Calculated properties

compound & symmetry & experimental value & theory & result \\
\hline
SnCaF6 & No. 14 & - & rev-vdW-DF2 & calculated density 3.34 g/cm3; energy above the convex hull of competing phases -86 meV/atom \\
Hf4Ta4GeSi8As3SeS3 & Cm & - & r2SCAN & elongation of the Wulff polyhedron 1.09; degree of flatness of the equilibrium particle shape 5.68; surface area fraction of the dominant form on the equilibrium crystal shape 73 %; area-weighted mean surface energy from the Wulff construction 0.60 J m⁻²; formation energy of a 5 nm nanoparticle -0.703 eV atom⁻¹; equilibrium morphology sphericity 0.57 \\
Al3FeMnSi & No. 38 & - & r2SCAN & bulk modulus 153 GPa \\
Cu3Ag3Cs2Ge8Si6S24 & No. 146 & - & r2SCAN+rVV10 & modulus of rigidity (G) 21 GPa; modulus of elasticity 55 GPa \\
SnHf2O6 & No. 60 & - & r2SCAN & total magnetic moment per atom 0.0 μB/atom \\
Sn3PtRb2 & No. 189 & - & r2SCAN+rVV10 & E_form -0.3 eV atom⁻¹ \\
Bi3Nb2Sc3 & No. 193 & - & r2SCAN+rVV10 & total magnetic moment per atom 0.0 μB/atom \\
WTiC2 & No. 194 & - & r2SCAN & calculated density 10.08 g/cm3; energy above the convex hull of competing phases 233 meV/atom; cohesion energy 7.35 eV atom⁻¹; D(E_F) 0.09 per eV per atom \\
La3SbTe3 & No. 198 & - & G0W0 from r2SCAN (with r2SCAN's spin-orbit coupling added) & computed G0W0+SOC direct band gap 1.18 eV; computed minimum direct gap minus fundamental gap from G0W0 with spin-orbit coupling 0.03 eV \\
MgCd3Te4 & Pmn21 & - & r2SCAN & calculated density 5.18 g/cm3; energy above the convex hull of competing phases 4 meV/atom; cohesion energy 2.44 eV atom⁻¹ \\
cubic scandium oxide & - & shear modulus = 90.5 GPa (on a polycrystal), Young's modulus = 225 GPa (ceramic) & r2SCAN+rVV10 & modulus of rigidity (G) 87 GPa; modulus of elasticity 226 GPa \\
ZnCaO2 & No. 62 & - & r2SCANh & computed minimum direct energy gap 3.60 eV; calculated density 4.83 g/cm3; energy above the convex hull of competing phases 37 meV/atom \\